First-principles data

With GW (G0W0 from PBE), we obtain for orthorhombic HfGeO$_4$ [Cmmm, #65] a calculated E$_g$ (direct) of 3.132 eV.

With revPBE, we obtain for tetragonal CoSn$_2$ [I4/mcm, #140] (+1.5% (001) biaxial strain) an electronic density of states near the Fermi level (within about 0.2 eV) of 0.480 states/eV per atom.

Calculations on tetragonal HfTiO$_4$ [P4/nbm, #125] (-1.6% (001) biaxial strain) with SevenNet-0 (machine-learned potential) yield a volume per atom of 10 Å³/atom.

Calculations on tetragonal ZrO$_2$ [P4$_2$/nmc, #137] with SevenNet-0 (machine-learned potential) yield a volume per atom of 12 Å³/atom. Measurements on ZrO2 (P42/nmc) find a volume of 11.16 Å³/atom (diffraction).

With PBEsol, we obtain for tetragonal YLaCo$_2$Si$_2$ [P4mm, #99] a volume per atom of 18 Å³/atom.

With PBE, we obtain for InGa3Al2N6 [Cm] (-0.75% biaxial strain in the (001) plane) a longest In–X distance (X = first-shell neighbor) of 2.170 Å and a (001) out-of-plane strain of 0.376 %.

With PBEsol, we obtain for hexagonal Ti$_3$Co$_3$GeSi$_2$ [P$\bar{6}$, #174] an electronic density of states near the Fermi level (within about 0.2 eV) of 0.747 states/eV per atom.

With PBEsol, we obtain for hexagonal MnS [P6$_3$/mmc, #194] (P = 2 GPa) an electronic density of states near the Fermi level (within about 0.2 eV) of 0.590 states/eV per atom, an electron spin polarization in an energy window around E$_F$ of -18.85 % and a largest local magnetic moment (spin contribution) of 1.933 μ_B. When MnS (α, Fm-3m) at ambient pressure is measured, the ordered moment is 5 μB (for Mn, low temperature, neutron diffraction).

Calculations on orthorhombic MnCo$_6$ [Cmcm, #63] with PBEsol (remark: doubtful) yield a volume per atom of 11 Å³/atom.

Calculations on MgCuO2 [No. 38] (constrained to the MgSnO2 lattice) with PBE+D3(BJ) yield a mean nearest-neighbour distance of 2.067 Å and an avg. NN distance at the Cu site (5 neighbors) of 2.208 Å.

Calculations on triclinic InAl$_2$GaAs$_3$Sb [P1, #1] (P1 site ordering, fraction of unlike pairs = 58%) with PET-MAD-S 1.6 (machine-learned potential) yield a bulk elastic modulus of 59 GPa.

Calculations on MgSnSSe [P-6m2] (at 3 GPa) with rev-vdW-DF2 yield a volumetric change of -11.01 %.

Calculations on tetragonal SnPbSi$_{14}$ [P$\bar{4}$2m, #111] (lattice parameters set to SnGeSi$_{14}$ values) with PBEsol (remark: without LO-TO splitting) yield an ω$_{max}$(Γ) of 486 cm^-1.

Calculations on hexagonal BaCl$_2$ (uniaxially strained by -1.5% along [11$\bar{2}$0]) with PBE+D3 yield an E$_{strain}$ of 0.763 meV/atom and a uniaxial stress σ (positive in tension) of -0.544 GPa.

Calculations on trigonal MgGeN$_2$ [P3m1, #156] with PBE yield a lowest zone-center optical phonon frequency (negative if imaginary) of 156.7 cm^-1.

Calculations on cubic CrFe$_{12}$Si$_3$ [Pm$\bar{3}$m, #221] with PBE yield a magnetic moment of 1.2 μB/atom.

With PBEsol, we obtain for CsFe2SiAs [I4mm] (+0.5% biaxial strain in the (001) plane) a (001) out-of-plane strain of -0.569 %.

Calculations on monoclinic SnGe$_2$Te$_3$ [Cm, #8] with MACE-MPA-0 (machine-learned potential) yield a formation enthalpy of -0.2 eV atom⁻¹.

With r2SCAN, we obtain for monoclinic TaNb$_3$P$_4$ [C2/m, #12] an electronic density of states near the Fermi level (within about 0.2 eV) of 0.690 states/eV per atom.

Calculations on paraelectric LiNbO3 [R-3c] (+0.5% biaxial strain in the (0001) plane) with HSE06@PBE yield a calculated E$_g$ (direct) of 4.507 eV. Experiment gives unstrained LiNbO3 (R3c) a smallest direct gap of 4.12 eV (optical absorption).

With PBE+D3(BJ), we obtain for trigonal Se [P3$_1$21, #152] (+4.5% biaxial strain in (0001), no Poisson relaxation) (remark: doubtful) a mean high-frequency relative permittivity of 14.98. In experiments on unstrained Se (trigonal, P3121), the electronic permittivity is 12.8 (along c).

Calculations on rhombohedral Cs$_4$BiNbBr$_{12}$ [R$\bar{3}$m, #166] with PBE yield a formation enthalpy of -1.4 eV atom⁻¹.

Calculations on beta-MoSi$_2$ (+2% (0001) biaxial strain) with HSEsol yield a calculated E$_g$ (direct) of 0.930 eV.

Calculations on monoclinic RuNiGeSi [P2$_1$, #4] (under uniaxial strain of +1% in the [010] direction, other dimensions fixed) with PBEsol yield a mean nearest-neighbour distance of 2.402 Å, a distance from silicon to the closest atom in its first coordination shell of 2.404 Å and a longest Si–X distance (X = first-shell neighbor) of 2.975 Å.